Computed values

PET-MAD-S 1.6 (machine-learned potential) gives AuGe₄ (Ccce, No. 68) (+1.2% (010) biaxial strain) a volume of 19.3 A^3/atom.
DFT-LDA predicts that SnHg2ZnTe4 (R3m) (remark: doubtful: it includes the strain energy of another functional's geometry) has a formation energy per atom of -0.15 eV/atom.
Experimentally, WO3 (monoclinic, P21/c) has a = 7.297, b = 7.528, c = 7.68 Å (powder, P21/n setting, XRD Rietveld refinement, on the paper's own axes). Experimentally, unstrained WO3 (monoclinic, P21/c) has a density of 7.2 g/cm³. DFT (PBEsol) gives monoclinic tungsten trioxide (P2₁/c, No. 14) (+1.5% (010) biaxial strain) a lattice parameter along the a axis of 7.757 Å, a b lattice parameter of 7.486 Å, a c of 10.94 Å, a crystallographic density Dx of 6.844 g/cc, an average distance from each atom to its closest neighbor of 1.808 Å and a distance from tungsten to the closest atom in its first coordination shell of 1.780 Å.
MN15-L gives BaVCoP2 (I-4m2) (at 6 GPa) a magnetic moment of 0.46 μB per atom.